Calculated properties

## orthorhombic GeTiO$_4$ [Cmmm]
PBEsol results
V/N: 9.9 Å³/atom

## CuAu-I ordered InGaAs2 [P-4m2]
r2SCAN results
V/N: 25.6 Å³/atom

## tetragonal PZT 50/50 (Pb$_2$ZrTiO$_6$) [P4mm]
MACE-MPA-0 (machine-learned potential) results
V/N: 14.7 Å³/atom

## rhombohedral NaBiZr$_2$O$_6$ [R3]
r2SCAN results
V/N: 13.7 Å³/atom

## Y4MgZnS8 [F-43m], at 0.5 GPa
MACE-MPA-0 (machine-learned potential) results
V/N: 24.3 Å³/atom

## tetragonal Zr$_2$NS [P4/mmm]
optB88-vdW results
V/N: 15.2 Å³/atom

## tetragonal Sb$_2$POBr [P4/nmm]
LDA results
V/N: 21.4 Å³/atom

## tetragonal W$_3$MoO$_{12}$ [P4]
PET-OMAD-S (machine-learned potential) results
V/N: 13.6 Å³/atom

## orthorhombic FeCoB$_2$ [Pmn2$_1$]
PET-OMat-S (machine-learned potential) results
V/N: 7.9 Å³/atom

## β-quartz silicon dioxide
PET-OMAD-S (machine-learned potential) results
V/N: 13.9 Å³/atom
experiment: volume = 13.23 Å³/atom (diffraction)

## tetragonal Co$_2$NiPtGe$_2$Si$_2$ [I4mm]
MACE-MPA-0 (machine-learned potential) results
V/N: 13.1 Å³/atom

## tetragonal AgAl$_4$ [I4/mmm]
PBE+D4 results
V/N: 16.0 Å³/atom

## trigonal selenium [P3$_2$21], at 6 GPa
PET-MAD-S 1.6+D3(BJ) (machine-learned potential) results
V/N: 22.1 Å³/atom
experiment: Se (P3121) at ambient pressure: volume = 27.26 Å³/atom (diffraction)

## zinc(II) oxide (ZnO)
PBEsol results
V/N: 11.9 Å³/atom
experiment: volume = 11.80 Å³/atom (diffraction)

## rhombohedral GaInPSb [R3m], -0.8% uniaxial strain along [0001]
revPBE+D3 results
V/N: 27.3 Å³/atom

## spinel MgRh2O4 [Fd-3m], +2% biaxial strain in the (111) plane
MACE-MPA-0 (machine-learned potential) results
V/N: 11.8 Å³/atom
experiment: unstrained MgRh2O4 (Fd-3m): volume = 11.08 Å³/atom (diffraction)

## In2GaPSb2 [Imm2]
PBE results
V/N: 30.7 Å³/atom

## Cd2InGaO5 [P63/mmc]
PBE results
V/N: 14.1 Å³/atom

## monoclinic HfTi$_7$Si$_8$ [Pm], -0.5% uniaxial strain along [010]
PBEsol results
V/N: 14.8 Å³/atom

## orthorhombic FeCo$_3$ [Cmmm], -1.2% biaxial strain in the (001) plane
MEAM (force field) results
V/N: 11.1 Å³/atom

## hexagonal niobium mononitride (NbN) [P$\bar{6}$2m]
r2SCAN results
V/N: 11.5 Å³/atom
experiment: NbN (Fm-3m): volume = 10.57 Å³/atom (diffraction)

## α-germanium monotelluride [R3m], -0.8% biaxial strain in the (10-10) plane
PBE results
V/N: 28.6 Å³/atom
experiment: unstrained GeTe (Fm-3m): volume = 27.16 Å³/atom (diffraction)

## trigonal Mg$_3$Se$_2$Te [P$\bar{3}$m1]
PBE+D3(BJ) results
V/N: 22.3 Å³/atom

## trigonal Mo$_2$S$_3$Se [P3m1]
rVV10 results
V/N: 19.2 Å³/atom